Calculated properties

Formula	Symmetry	experimental value	Method	Result
B2 CuSc	-	-	DFT-r2SCAN	CIELAB lightness 68; a* 7; color parameter b* 13; CIELAB chroma C* 14
FeOCl	Pmmn, no. 59	-	r2SCAN+U+rVV10	mean Bader effective charge Q$_{B}$ of Fe 1.85 e; mean Bader effective charge Q$_{B}$ of O -1.25 e; mean Bader effective charge Q$_{B}$ of Cl -0.59 e
Hg$_{2}$Rh	P4/mmm, no. 123	volume 20.70 Å³/atom (diffraction)	DFT-r2SCAN	V/N 21.2 A^3/atom
Fe$_{9}$W$_{2}$Ta	R-3m, no. 166	-	DFT-r2SCAN	product of resistivity and electron mean free path along the least favourable axis 15.8 ×10⁻¹⁶ Ω m²; transport spin polarisation 18 %
ordered ZrPtSn$_{0.5}$Ge$_{0.5}$	Pm, no. 6	-	DFT-HSE06	calculated band gap 1.41 eV
Rh$_{2}$CeAs$_{2}$	P4/nmm, no. 129	-	DFT-r2SCAN	fractional change in magnetic moment per fractional change in volume 1.94; bulk modulus (K) 138 GPa
cubic perovskite SrSiO$_{3}$	-	SrSiO3 (monoclinic): refractive index 1.599 (at 589 nm, smaller of two listed indices)	r2SCAN shifted to the HSE06 gap	static index of refraction (electronic only) 1.87; ε$_{inf}$ 3.50; RI at 589 nm 1.89; Abbe no. 71; direct-transition absorption onset at α = 1 × 10⁴ cm⁻¹ 5.44 eV; calculated blueshift of the absorption onset from the bandgap 0.71 eV
V$_{2}$TlCs$_{3}$Cl$_{9}$	C2/m, no. 12	-	r2SCAN+U+rVV10	convex hull distance ΔE$_{hull}$ 49 meV per atom; density 3.93 g/cm^3; spin-orbit-corrected formation energy per atom -1.809 eV/atom